First-principles data

SrAgGe3 (I4mm, No. 107) by MACE-MPA-0 (machine-learned potential) => atomic volume 22.8 Å^3/atom
BiSI (bismuth sulfoiodide) (P3m1, No. 156) by HSE06+D3(BJ) => theoretical E_gap 2.44 eV; vs measured: BiSI (Pnma): band gap = 1.59 eV
YNi3Cu2 (P6/mmm, No. 191) by DFT (PBEsol) (remark: without LO-TO splitting) => highest Γ-point phonon frequency 319 cm-1
LaSeO3H (P2_1/m, No. 11) by SevenNet-l3i5+D3(BJ) (machine-learned potential) => atomic volume 18.8 Å^3/atom
Mg6PtAg (I4/mmm, No. 139) by hybrid DFT (HSE06) (remark: without LO-TO splitting) => highest Γ-point phonon frequency 276 cm-1
MgHg4S3Te2 (I-4m2) by PET-OMat-S (machine-learned potential) (remark: without LO-TO splitting) => highest Γ-point phonon frequency 279 cm-1
Ta4ZnC2S (P-6m2, No. 187) by SevenNet-0 (machine-learned potential) => single-crystal elastic constant C44 48.73 GPa, Poisson's ratio (Voigt–Reuss–Hill average) 0.363, aggregate compressional wave velocity VP 4.406 km/s, transverse wave speed cT in a polycrystalline solid 2.041 km/s, elastic Debye temperature θD 282.0 K
Sn2HfGeP4 (Cm) by DFT (PBEsol) (remark: without LO-TO splitting) => highest Γ-point phonon frequency 407 cm-1